Simulation summary

GGA-PBE gives TiTa (P-6m2) a volume of 18.0 Å³/atom.
GGA-PBEsol gives epsilon-iron monosilicide a lattice constant a of 4.423 Å, a density of 6.444 g/cm³, a mean distance to the nearest neighbour of 2.269 Å and a shortest distance from Fe to another atom of 2.269 Å. Experiment gives it a = 4.487 Å (single crystal, powder X-ray diffraction) and a density of 6.1 g/cm³ (cubic, 298 K).